Computed values

crystal & space group & system & functional & remark & result & expt. \\
\hline
CaSb2Te4 & R-3m, #166 & start: r²SCAN & GW (G0W0 from r2SCAN) & - & computed electronic band gap 1.0 eV & - \\
tetragonal LiInO2 & - & - & HSE & - & volume 11 Å³/atom & - \\
SnC6P2H18Cl4 & P21/c & (100) surface & r2SCAN+rVV10 & - & γ_surf 0.1 J/m2 & - \\
orthorhombic MgSiN2 & - & point defect B_i & r²SCAN & - & lattice volume expansion due to a single boron interstitial 15.5 Å^3; change in total cell magnetisation on addition of one boron atom 1 Bohr magnetons & - \\
InS & P6_3/mmc, #194 & - & r2SCAN+rVV10 & - & net magnetic moment μ 0.0 Bohr magnetons per atom & - \\
Ca2MoO5 & C2 & gap: HSE06, wavelength: 589, thickness: 500 & r2SCAN with independent particles and HSE06's gap, where absorption reaches 1 per μm & by direct transitions alone, 0.13 eV above the indirect gap & E(α = 1 μm⁻¹) 4.54 eV & - \\
MnRh5 & Cmmm & - & r²SCAN & - & D_calc 11.47 g/cm^3; energy above the convex hull of competing phases 18 meV atom⁻¹; atomisation energy per atom 5.22 eV atom⁻¹; density of states at the Fermi level 1.02 per eV per atom & - \\
In3AsSe3 & Cm, #8 & (20-1) facet & r2SCAN+rVV10 & may be polar & γ_surf 0.6 J/m2 & - \\
hafnon (HfSiO4) & - & - & PBE0 & - & computed E_g^dir 8.40 eV; D_calc 6.94 g/cm^3; energy above the convex hull of competing phases -24 meV atom⁻¹ & density = 6.97 g/cm³ (hafnon (zircon type)) \\
CsAs3O8 & C2/c, #15 & - & r2SCAN+rVV10 & - & volume 14 Å³/atom & volume = 14.53 Å³/atom (293 K, diffraction) \\
CaBi2O6 & P-31m, #162 & (10-12) facet & r²SCAN & - & γ_surf 0.9 J/m2 & - \\
Zn2TaN3 & Cmc2_1, #36 & - & HSE & - & minimum vertical separation between the two lowest conduction bands near the CBM (HSE06, up to 5 eV) 0.31 eV & - \\